DFT-HSE06 run on A15 iron, (001) plane strained biaxially by +2.4% finished: net spin moment = 2.99 Bohr magnetons per atom [experimental value: unstrained Fe (bcc ferrite (α)): saturation moment per atom 2.22 μB]
DFT-r2SCAN run on Al2CuISe3 [Cm], at 2 GPa finished: distance from Al to its farthest first-shell neighbor = 2.515 Å, volumetric strain = -4.182 %
r²SCAN+SOC run on Au2MgMnN2Ni4 [I4/mmm] (remark: not the ground state) finished: mean density of states in a window of roughly ±0.4 eV centred on EF = 0.496 states/eV per atom, largest local spin magnetic moment μ_spin = 3.510 μB, highest atom-resolved orbital moment mL in absolute value = 0.016 μB
MEAM (force field) run on dhcp palladium [P6_3/mmc], ε = +1.6% along [11-20], all other strain components zero (remark: without LO-TO splitting) finished: highest phonon wavenumber at q = 0 (without LO–TO splitting) = 186 cm-1
PET-OMat-S (machine-learned potential) run on Ru3InSiGe [I4/mmm] finished: elastic stiffness constant C44 = 40.49 GPa, ν_VRH = 0.346, longitudinal sound speed in the polycrystalline material = 5.291 km s⁻¹, aggregate shear-wave velocity VS = 2.564 km s⁻¹, elastic-constant Debye temperature TD = 351.9 K
DFT-r2SCAN run on AuFRaSe [P4/nmm], (110) plane strained biaxially by -1% finished: E_strain = 0.716 meV per atom, mean in-plane stress σ∥ (positive = tensile) = -0.496 GPa
PBE0 run on MgO4Zn3 [Cmmm], ε = -2.4% along [100], all other strain components zero finished: calculated direct band gap = 4.022 eV [experimental value: MgO4Zn3 (alloy, P63mc): band gap 3.83 eV (film, optical absorption)]
rev-vdW-DF2 run on H2LiN [P-42_1m] finished: volume per atom = 7.7 Å³ per atom [experimental value: H2LiN (I-4): volume 8.13 Å³/atom (diffraction)]
DFT-r2SCAN run on Nb4VCrMn6 [I4/mmm] finished: volumetric mass density = 8.399 g cm⁻³, mean NN distance = 2.561 Å, cell parameter a = 4.213 Å, length of lattice vector c = 17.92 Å, mean separation ⟨d⟩ between vanadium and its 8 closest neighbors = 2.513 Å, mean separation ⟨d⟩ between chromium and its 8 closest neighbors = 2.513 Å
HLE17 run on AsKNa2O4 [I-42m] (remark: doubtful) finished: direction-averaged hole mass mh (harmonic mean) = 5.638 m0
PBEsol+U run on Cs2Se4TlV [I-42m] (remark: doubtful) finished: direction-averaged hole mass mh (harmonic mean) = 1.501 m0
DFT-PBEsol run on BeCd2O3 [Imm2], (001) plane strained biaxially by -0.8% finished: calculated band gap = 0.44 eV
PBEsol0 run on AgGeSe4Tl [I-4] finished: calculated direct band gap = 1.669 eV
DFT-r2SCAN run on AgBr2Cl4Fr2Y [I4/mmm] finished: volumetric mass density = 4.760 g cm⁻³, mean NN distance = 2.921 Å, cell parameter a = 7.663 Å, length of lattice vector c = 11.22 Å, ⟨d⟩ from the Y site to its 6 NNs = 2.689 Å
DFT-PBEsol run on GaKSe2 [C2/c] finished: direction-averaged hole mass mh (harmonic mean) = 0.926 m0, modulus of rigidity (Hill average) = 8.49 GPa, Young's modulus E in the Hill approximation = 21.63 GPa, ν_VRH = 0.275, longitudinal sound speed in the polycrystalline material = 2.685 km s⁻¹
DFT-PBEsol run on MgNaP [P4/nmm] finished: E_f = -0.61 eV per atom
MACE-MPA-0 (machine-learned potential) run on FeMn4 [I4/m], at 6 GPa finished: volume per atom = 10.6 Å³ per atom
PET-OMat-S (machine-learned potential) run on ScCo4Zn [F-43m], +4.5% uniaxial strain along [111] (remark: without LO-TO splitting) finished: highest phonon wavenumber at q = 0 (without LO–TO splitting) = 336 cm-1
MACE-MPA-0 (machine-learned potential) run on Cu2Sb-type MnGeAl [P4/nmm] (remark: without LO-TO splitting) finished: highest phonon wavenumber at q = 0 (without LO–TO splitting) = 225 cm-1
DFT-HSE06 run on BrH2I3Tl2 [Fmm2], (001) plane strained biaxially by -1% finished: volume per atom = 33.7 Å³ per atom
mBEEF run on AlInZr2 [I-4m2] finished: calculated band gap = 0.00 eV
DFT-HSE06 run on Ba2CdBi2 [Cmc21] finished: E_f = -0.93 eV per atom
DFT-PBEsol run on AgBrCl3Na3 [Pm-3m] finished: lowest zone-center optical phonon frequency (negative if imaginary) = 39.08 cm-1, ε∞ (isotropic average) = 3.358, n∞ (orientational average) = 1.833, birefringence Δn (ne − no) = 0.000
DFT-PBEsol run on CdHg2Te5Zn2 [R3m] finished: E_f = -0.27 eV per atom
LAK run on LuMgNO [P4/mmm] finished: E_f = -2.35 eV per atom
DFT-PBEsol run on AlGa5InSb7 [R3m] finished: modulus of rigidity (Hill average) = 27.59 GPa, Young's modulus E in the Hill approximation = 69.85 GPa, elastic stiffness constant C11 = 89.98 GPa, elastic stiffness constant C12 = 31.63 GPa, elastic stiffness constant C13 = 26.80 GPa, elastic stiffness constant C33 = 97.37 GPa
DFT-PBEsol run on In2S [Cmcm], -3% biaxial strain in the (001) plane finished: lowest zone-center optical phonon frequency (negative if imaginary) = -28.58 cm-1
HSE06+D3 run on 1T-tin diselenide, +3% shear deformation between [11-20] and [1-100] finished: lowest zone-center optical phonon frequency (negative if imaginary) = 116.5 cm-1
PBEsol+D3(BJ)-ATM+SOC run on Al2AsGa2P2Sb [Pmm2] (remark: doubtful) finished: electron effective mass m* = 0.28 m0
DFT-PBEsol run on Al4AsIn2P3Sb2 [C2] finished: volume per atom = 25.0 Å³ per atom
HSEsol+SOC run on CCl2LuSc [P2/m] (remark: doubtful: it includes the strain energy of another functional's geometry) finished: excess enthalpy over a mechanical mixture of R-3m Lu2CCl2 and R-3m Sc2CCl2 = 11.93 meV per atom
DFT-HSE06 run on β-Si3N4 [P63/m] finished: calculated band gap = 5.79 eV [experimental value: Si3N4 (amorphous): band gap 5.0 eV (stoichiometric)]